{"compound": "cubic Mg1 Y3", "space_group": "Pm3̄m", "method": "DFT-LDA", "atomic volume [Å^3/atom]": 27.5}
{"compound": "rhombohedral Hg2 Mg1 S4 Zn1", "space_group": "R3m", "method": "PBEsol+D3(BJ)", "atomic volume [Å^3/atom]": 22.7}
{"compound": "tetragonal Ba1 S3", "space_group": "P4̄2₁m", "method": "DFT (PBEsol)", "atomic volume [Å^3/atom]": 23.6, "lab value": "Ba1 S3 (P21212): volume 24.16 Å³/atom (diffraction)"}
{"compound": "orthorhombic Ge1 Si7", "space_group": "Amm2", "method": "GFN1-xTB (tight binding)", "atomic volume [Å^3/atom]": 22.3}